Simulation summary

- Ag2PbPBr in Cmmm: GGA-PBE mean atomic volume 26.0 Å³/atom
- PbSi₆C₇ in R3m, No. 160: GFN1-xTB (tight binding) electron band mass 0.54 m₀
- Mo₆Cr₇ in R-3m, No. 166: MACE-MPA-0 (machine-learned potential) elastic stiffness c44 63.23 GPa
- NiPS3 in C2/m, -0.5% biaxial strain in the (001) plane: r²SCAN hole conductivity effective mass (directional harmonic mean) 1.005 m₀, largest on-site spin moment 1.350 μ_B [experiment: unstrained NiPS3 (C2/m): ordered moment = 1.05 μB (for Ni, by neutron diffraction)]
- La₃InSi in Pm-3m, No. 221: WC average DOS within approximately ±0.2 eV of the Fermi level 1.122 states/eV per atom
- LiCo₃Fe₃Ge₄ in R3m, No. 160: PET-OMat-S (machine-learned potential) K0 138 GPa
- Nb₃VO₈ in Cmmm, No. 65: r²SCAN average DOS within approximately ±0.4 eV of the Fermi level 0.285 states/eV per atom, spin polarisation near the Fermi level 61.26 %, largest on-site spin moment 2.196 μ_B
- MgCd₂ZnSe₄ in Amm2, No. 38, uniaxial strain ∥ [100]: -3.6%, transverse dimensions constant: GGA-PBEsol (remark: without LO-TO splitting) highest Γ-point phonon frequency 306 cm⁻¹
- Ca5Ge3H in I4/mcm: GGA-PBE lattice parameter a 7.756 angstrom, lattice constant c 14.51 angstrom, ρ_calc 3.191 g/cm3, average nearest-neighbor distance 2.576 angstrom, shortest bond length from Ge to its first coordination sphere 2.581 angstrom, maximum first-shell Ge–neighbour separation r_max 3.878 angstrom [experiment: a = 7.722, c = 14.66 Å]
- CaPbTe₂ in P4/mmm, No. 123, +0.8% biaxial strain parallel to (001): GGA-PBE mean atomic volume 34.7 Å³/atom
- GaAlSb₂ in P-4m2, No. 115, -1% biaxial strain parallel to (001): RPBE mean atomic volume 30.9 Å³/atom
- NdLa in R-3m, -0.75% biaxial strain in the (0001) plane: GGA-PBE magnetization M 2.06 Bohr magnetons per atom